crystal, symmetry, case, method, calculated minimum vertical band gap [eV], experiment
BN, F-43m, -, PBE0@PBE, 11.33, "BN (hexagonal (h-BN), P63/mmc): smallest direct gap = 6.4 eV (film, 300 K, photocurrent spectroscopy)"
Zn₆STe₅, Cm, ε_biax = -1% in the (010) plane, LDA, 0.684, -
wurtzite MgTe, -, -, LDA, 2.475, "band gap = 3.49 eV (β, wurtzite, direct)"
Na₂LiF₃, P3̄m1, ε_biax = -1% in the (0001) plane, GW (G₀W₀@PBE), 10.93, -
Sn₅MgO₆, P4mm, -, HSE06@PBE, 2.010, -
Ge₅SiN₈, Pm, -, HSEsol, 3.614, -
K2TeBr6, P4/mnc, -, HSE06@PBE, 3.120, -
MgY₂O₄, I4/mmm, at a pressure of 8 GPa, HSE06@PBE, 4.940, -
rock-salt BaTe, -, -, HSE06@PBE, 2.608, -
WZ AlAs, -, ε_biax = -2% in the (101̄0) plane, PBE0, 2.956, "unstrained AlAs (cubic, F-43m): smallest direct gap = 2.95 eV"
Ga₃PAs₂, P3m1, under +2.25% shear between [0001] and [11̄00], GW (G₀W₀@LDA), 0.859, -
GeS, -, "ultrathin sheet, constrained to the GeSe lattice", HSE06@PBE, 2.378, -
Mo₂Se₃Te, Imm2, ε_biax = -3% in the (010) plane, r2SCAN+D3(BJ), 0.990, "Mo2Se3Te (alloy, P63/mmc): optical gap = 1.42 eV (1 layer, photoluminescence peak)"
Ga₅P₂AsSb₂, Cm, [001] axis strained uniaxially by -4.5%, HSE06@PBE, 0.952, -
Pb2ZrSnO6, Pmm2, -0.75% uniaxial strain along [100], HSE06@PBE, 3.941, -
Sc₃In₂N₅, I4/mmm, "(001)-plane biaxial strain: +3%, cell clamped out of plane", RPBE, 0.667, -